When Mn₃FeAl₄ intermetallic (P4/mmm) (+3% biaxial strain in the (110) plane) is calculated with SevenNet-0 (machine-learned potential) (remark: without LO-TO splitting), the highest phonon wavenumber at q = 0 (without LO–TO splitting) is 276 cm^-1.
We ran M06-SX on In3AsSb2 (I-4m2) and found that its theoretical energy band gap is 0.20 eV.
We ran PET-MAD-S 1.6 (machine-learned potential) on ZrV4W (F-43m) (remark: without LO-TO splitting) and found that its highest phonon wavenumber at q = 0 (without LO–TO splitting) is 272 cm^-1.
When Cr3Si-type PtTa₃ is calculated with EAM (force field), the volume is 18.1 Å³ per atom.
When CdSSeSn (P-6m2) is calculated with HSE, the heat of formation is -0.45 eV per atom.
We ran PBEsol+DMFT on MgTiAuLi (F-43m) and found that its maximum long-time d-shell magnetic moment in the paramagnetic phase is 0.090 Bohr magnetons and its maximum instantaneous local moment of a d shell is 1.801 Bohr magnetons.
We ran HSE on Sb4O4TeS (Cmmm) and found that its volume is 17.2 Å³ per atom.
We ran r²SCAN on AgCu (Pm-3m) (remark: doubtful) and found that its mean Fermi velocity ⟨vF⟩ is 10.89 10⁵ m/s.
We ran PET-OMat-S (machine-learned potential) on Ba₃Ge₂S₈Sr (Pm) and found that its heat of formation is -1.46 eV per atom.
We ran LAK on Cs₅CuO₂Te (P4/mmm) and found that its theoretical Eg^dir is 0.661 eV.
We ran GGA-PBEsol on calcium silicon nitride (CaSiN₂) (I-42d) and found that its static dielectric constant κ is 14.9.
When germanium dioxide (GeO₂) (P2₁/c) is calculated with r²SCAN (remark: without LO-TO splitting), the highest phonon wavenumber at q = 0 (without LO–TO splitting) is 956 cm^-1. Experimentally, GeO2 (rutile-type, P42/mnm) has a highest zone-centre phonon of 873 cm⁻¹ (300 K, micro-Raman spectroscopy).
When Ir2PtCuAl4 (C222) is calculated with MACE-MPA-0 (machine-learned potential), the lowest optical phonon frequency at Γ (imaginary shown as negative) is 62.27 cm^-1.
We ran HSE on the cesium lanthanum telluride CsLaTe₂ (R3m) (-2.4% uniaxial strain along [11-20]) and found that its cell length c is 27.20 Å, its crystallographic density Dx is 5.055 g cm⁻³, its mean nearest-neighbor separation is 3.385 Å, its shortest Cs nearest-neighbour distance is 3.819 Å, its longest center-to-vertex distance in the Cs coordination polyhedron is 3.899 Å and its average lateral strain is 0.635 %.
When chalcopyrite magnesium silicon arsenide is calculated with LMBJ, the theoretical energy band gap is 1.87 eV. Experiment gives MgSiAs2 (I-42d) an optical gap of 1.83 eV (at an unstated temperature).
When the tin germanide SnGe (C2/m) (at 4 GPa) is calculated with GGA-PBEsol, the DOS near EF (about ±0.2 eV) is 0.022 states/eV per atom.